Calculated properties

RuAl6Si2 (space group P-62m) by r²SCAN+SOC => cell volume per atom 15.8 Å3/atom
Al3InPAsSb2 (space group Amm2) by PET-OMat-S (machine-learned potential) => cell volume per atom 27.4 Å3/atom
Li4Mg4Bi3As (space group P-43m) by PET-OMAD-S (machine-learned potential) => cell volume per atom 24.0 Å3/atom
Mg3Sc2SiO8 (space group Cm) by MACE-MPA-0+D3(BJ) (machine-learned potential) => cell volume per atom 11.0 Å3/atom
Rb2K2OBr2 (space group I4/mmm) by MACE-MPA-0 (machine-learned potential) => cell volume per atom 34.4 Å3/atom
Sr4BiSbBr2 (space group P21/m) by PBEsol => cell volume per atom 35.9 Å3/atom
RbLi2AcSb2 (space group C2/m) by SevenNet-l3i5 (machine-learned potential) => cell volume per atom 32.7 Å3/atom
rhombohedral KNbO3 by SevenNet-0+D3(BJ) (machine-learned potential) => cell volume per atom 13.3 Å3/atom [lab value: KNbO3 (P4mm): volume 12.98 Å³/atom (diffraction)]
CdGa2GeN4 (space group I-42m) by HSE06 => cell volume per atom 12.2 Å3/atom
MgGa2S2Se2 (space group P1) by PET-OMAD-S (machine-learned potential) => cell volume per atom 23.3 Å3/atom
In2Te (space group P-3m1) by PBEsol => cell volume per atom 29.7 Å3/atom
NiNbGe2 (space group P4/nmm) by PET-OMat-S (machine-learned potential) => cell volume per atom 15.1 Å3/atom
SrSnH6 (space group R-3) by PBEsol => cell volume per atom 10.8 Å3/atom
SrPdP (space group P63/mmc) by PET-MAD-S 1.6 (machine-learned potential) => cell volume per atom 21.9 Å3/atom
La4Hf2TiO12 (space group R-3) by PBEsol => cell volume per atom 12.9 Å3/atom
CuInTeS (space group Cc) by PET-OMat-S (machine-learned potential) => cell volume per atom 26.0 Å3/atom
Ta3NbRu12 (space group Im-3m) by r2SCAN => cell volume per atom 14.5 Å3/atom
Zr2ZnIn (space group Fmmm) by MACE-MPA-0 (machine-learned potential) => cell volume per atom 20.4 Å3/atom
ScPt3Ga3 (space group R-3) by r2SCAN => cell volume per atom 16.5 Å3/atom
Al4CO4 (space group Cmc21) by r2SCAN => cell volume per atom 12.4 Å3/atom [lab value: volume 12.46 Å³/atom (diffraction)]
CuInSnTe4 (space group I-4) by HSE06 => cell volume per atom 33.2 Å3/atom
Ta2TiCr3P3 (space group Amm2) by HSE12s => cell volume per atom 12.7 Å3/atom
Cs2AlH3F2 (space group Amm2) by SevenNet-l3i5 (machine-learned potential) => cell volume per atom 22.4 Å3/atom
HfZrGe2 (space group Pmc21) by PET-OMAD-S (machine-learned potential) => cell volume per atom 18.1 Å3/atom